formula, space group, case, method, V/N [Å3/atom], lab value
Tm₃Mg₄Ag₂, P6̄2m, -, DFT (PBE), 24, -
AgMoO₂F₄, P1̄, -, r2SCAN meta-GGA, 15, -
KCr2F6, I-4m2, -, r2SCAN+U, 14, -
Li₂CoGeO₄, Pc, -, r2SCAN+U, 11, -
Fe2Be, I4/mcm, -, r2SCAN meta-GGA, 10, -
Ag2MoO4, Fd-3m, -, r2SCAN meta-GGA, 14, "volume = 14.45 Å³/atom (298 K, diffraction)"
RaZn₂As₂, I4/mmm, -, r2SCAN meta-GGA, 24, -
Ti₅Nb₂In₂B₁₀, P6̄m2, nonmagnetic calculation, DFT (PBE), 11, -
Cs₂Pd₃Se₄, Fmmm, -, HSEsol, 28, -
Li2BaSi, Pmmn, -, HSE06 hybrid DFT, 24, volume = 25.00 Å³/atom (diffraction)
Cs2TlNiO4, Cmc21, -, r2SCAN+U, 21, -
LiCuFe₂Se₄, I4̄, -, r2SCAN+rVV10, 22, -
Sr₅La₂V₂O₁₁, I4/mmm, -, r2SCAN+U, 15, -
LuCo2InO6, Pmc21, -, r2SCAN meta-GGA, 10, -
NbI₂Br₂, Immm, -, r2SCAN+rVV10, 33, -
Ni₂Hf₃Ta₂O₁₃, Pm, -, DFT (PBE), 14, -
Pb(SeO₃)₂, P3̄, -, r2SCAN+rVV10, 15, -
V₂CH, Pbcn, -, r2SCAN meta-GGA, 8, -
Cu2BeBS4, I-4, -, DFT (PBE), 15, -
MgZn₂BeTe₄, Pc, -, r2SCAN+rVV10, 28, -
Ba₂CdO₂S, P6₃mc, -, r2SCAN meta-GGA, 23, -
InO(OH), Pmn2₁, -, HSE06 hybrid DFT, 10, volume = 9.80 Å³/atom (diffraction)
cubic K2ReBr6, Fm-3m, -, DFT (PBE), 33, volume = 31.65 Å³/atom (diffraction)
BiSbO3, R-3, -, r2SCAN meta-GGA, 16, -